K2MnAsF (P4/nmm)
functional: r2SCAN meta-GGA
calculated density: 3.21 g/cm3
energy relative to the most stable decomposition products: 49 meV atom⁻¹
cohesion energy: 3.27 eV atom⁻¹

trigonal Ti$_2$Ta$_3$C$_4$S (P$\bar{3}$m1)
functional: r2SCAN+rVV10
atomic volume: 12.2 Å³ per atom

orthorhombic Ta$_3$NiB$_4$H (Pmmm)
functional: r2SCAN meta-GGA
atomic volume: 9.4 Å³ per atom

tetragonal RbPbCl$_3$ (P4/mbm)
functional: r2SCAN+rVV10
theoretical bandgap: 2.66 eV

orthorhombic Cs$_2$Zn$_3$SiP$_4$ (C222)
functional: HSE06 hybrid DFT
theoretical bandgap: 1.26 eV

Hf3Nb2Ga3 (P63/mcm)
functional: DFT (PBE)
calculated density: 10.37 g/cm3
energy relative to the most stable decomposition products: -54 meV atom⁻¹
cohesion energy: 5.60 eV atom⁻¹
DOS at E$_F$: 0.40 per eV per atom

monoclinic VPSO$_7$ (P2$_1$)
functional: r2SCAN+rVV10
remark: the magnetic order is undecided
maximum local moment m$_{max}$: 1.50 μB
μ_0M_s: 0.18 T
energy of the lowest non-ferromagnetic order relative to the ferromagnetic state: 0.6 meV per magnetic atom

hexagonal K$_5$NaP$_2$ (P$\bar{6}$m2), gap: G0W0, wavelength: 589, thickness: 500
functional: r2SCAN+rVV10 with independent particles and G0W0's gap, where absorption reaches 1 per μm
remark: by direct transitions alone, 0.34 eV above the indirect gap
absorption onset (α = 1 μm⁻¹): 1.35 eV

tetragonal Tl$_3$PbCl$_5$ (P4$_1$)
functional: r2SCAN+rVV10
atomic volume: 28.5 Å³ per atom
expt.: volume 29.56 Å³/atom (diffraction)

trigonal ScTiWReC$_4$ (P3m1)
functional: r2SCAN meta-GGA
net spin moment: 0.00 μB/atom

hexagonal LaPtSi (P6$_3$/mmc)
functional: r2SCAN meta-GGA
ΔH$_f$: -1.22 eV atom⁻¹

hexagonal NaSe (P6$_3$/mmc)
functional: r2SCAN+rVV10
calculated density: 3.43 g/cm3
energy relative to the most stable decomposition products: -23 meV atom⁻¹
cohesion energy: 2.90 eV atom⁻¹
expt.: density 3.35 g/cm³ (Li2O2 type)

cubic Tl$_2$SiF$_6$ (Fm$\bar{3}$m)
functional: r2SCAN+rVV10
calculated density: 6.32 g/cm3
cohesion energy: 4.54 eV atom⁻¹
expt.: density 5.72 g/cm³

hexagonal HfInB (P$\bar{6}$m2)
functional: r2SCAN meta-GGA
elastic shear modulus: 65 GPa
Young's modulus E: 167 GPa

Mn2(SO4)3 (P21/c)
functional: r2SCAN+U
atomic volume: 12.1 Å³ per atom

hexagonal PaCoSnH$_2$ (P$\bar{6}$m2)
functional: the learned potential PET-OMATPES, at its own relaxed structure and not DFT's
MLIP-relaxed volume: 13.33 Å³ per atom
ML-potential energy of formation for structures optimised with the same potential: -0.220 eV atom⁻¹
ΔE$_{MLIP}$ vs. competing phases (all phases MLIP-relaxed): 98 meV atom⁻¹